DFT results

According to rev-vdW-DF2, BSb (space group P-6m2) has a volume of 22.9 Å³ per atom. According to r2SCAN, Pt2BeSi (space group Fm-3m) has a density of states within about 0.2 eV of the Fermi level of 0.402 states/eV per atom and a mean Fermi velocity of 8.186 10⁵ m/s. According to MACE-MPA-0 (machine-learned potential), RhCo (space group Fd-3m, no. 227) has a shear modulus (Hill average) of 119.8 GPa, a Young's modulus (Hill average) of 304.9 GPa, a highest zone-centre vibration of the computed cell of 249.3 cm⁻¹, an energy relative to the R-3m order of -0.226 meV/atom, a Poisson's ratio (Hill average) of 0.273 and a longitudinal speed of sound in a polycrystal of 6.091 km/s. At the PBE level, V9Mn3B8 (space group P2/m, no. 10) shows a volume of 9.5 Å³ per atom. At the PBE0@PBE level, NaLiC2 (space group C2/c, no. 15) (+1.5% (001) biaxial strain, out-of-plane dimension fixed) shows a calculated band gap of 5.51 eV. At the PET-OMat-S+D3(BJ) (machine-learned potential) level, Cu2CdSnTe4 (space group I-42m, no. 121) shows a lowest optical phonon at the zone centre (negative if imaginary) of 32.61 cm⁻¹. At the optB88-vdW level, CuAu-ordered copper indium diselenide (+1% uniaxial deformation along [001]) shows a volume of 26.2 Å³ per atom. Measurements on unstrained CuInSe2 (I-42d) find a volume of 24.24 Å³/atom (diffraction). According to PET-OMat-S (machine-learned potential), Ta2WCo9 (space group R3m, no. 160) has a shear modulus (Hill average) of 121.4 GPa, a Young's modulus (Hill average) of 310.0 GPa, an elastic constant C11 of 410.6 GPa, an elastic constant C12 of 163.7 GPa, an elastic constant C13 of 126.8 GPa and an elastic constant C33 of 431.4 GPa.